First-principles data

Experimentally, RbBr (Fm-3m) at ambient pressure has a = 6.86 Å. Experimentally, RbBr (cubic, Fm-3m) at ambient pressure has a density of 3.35 g/cm³ (298 K). DFT (PBEsol) gives NaCl-type rubidium bromide (pressure: 4.5 GPa) a lattice constant a of 6.417 Å, a density of 4.157 g/cm³, a mean distance to the nearest neighbour of 3.208 Å, a shortest distance from Br to its first shell of neighbours of 3.208 Å, a longest distance from Br to its first shell of neighbours of 3.208 Å and a change in volume of -17.70 %.
Experimentally, AlTi2N (P63/mmc) has a = 2.994 Å (hexagonal H phase) and a density of 4.3 g/cm³. DFT (PBEsol) gives AlTi2N MAX phase a lattice constant a of 2.965 Å, a lattice constant c of 13.53 Å, a density of 4.409 g/cm³, a mean distance to the nearest neighbour of 2.250 Å, a shortest distance from Ti to its first shell of neighbours of 2.062 Å and a longest distance from Ti to its first shell of neighbours of 2.062 Å.
As measured, Ga2PtLi (Fm-3m) has a = 6.055 Å (diffraction). DFT (PBEsol) gives Ga2PtLi (Fm-3m) a lattice constant a of 6.087 Å, a density of 10.06 g/cm³ and a mean distance to the nearest neighbour of 2.636 Å.
As measured, SiC (phase not stated) has a density of 3200 kg/m³, or 3.2 g/cm³ (filament). rev-vdW-DF2 gives silicon carbide (SiC) (P-6m2) a lattice constant a of 3.102 Å, a lattice constant c of 6.617 Å, a density of 2.415 g/cm³, a mean distance to the nearest neighbour of 1.791 Å, a shortest distance from Si to its first shell of neighbours of 1.791 Å and a longest distance from Si to its first shell of neighbours of 1.791 Å.